ordered In₀.₂₅Ga₀.₇₅Se₀.₇₅S₀.₂₅ (Pm, no. 6), atomically thin sheet, 1-layer slab
functional: HSE06+D3
remark: doubtful
EA: 3.74 eV

ordered Cd₀.₄Hg₀.₄Zn₀.₂S (I-4m2, no. 119), (100) slab, 8.1 Å thick film
functional: DFT (PBEsol)
EA: 4.54 eV

GaNiO₃, (001) thin film, approximately 9 Å in thickness, {0001}-oriented in the parent hexagonal frame, indium in place of the outermost gallium
functional: DFT (PBEsol)
EA: 4.01 eV

Ga3Al2P3Sb2 (Imm2), (100) surface, 6.1 Å film
functional: DFT (PBEsol)
EA: 4.99 eV

SrBa₂SeO₆ (Fm-3m, no. 225), (110) slab, 11.8 Å thick film
functional: mBEEF
EA: 2.72 eV

GaInBP₃ (Cm, no. 8), (010) slab, 3.7 Å thick film
functional: DFT-LDA
EA: 3.98 eV

B1 NaCl, (001) slab, 8.4 Å thick film
functional: HSE06@PBE
EA: 1.37 eV
lab value: NaCl (Fm-3m): electron affinity 0.8 eV (published photoelectric threshold minus luminescence-excitation gap)

TiSnS3Se (Pm), sheet, 1 layer
functional: r2SCAN+D3(BJ)
remark: doubtful
EA: 5.56 eV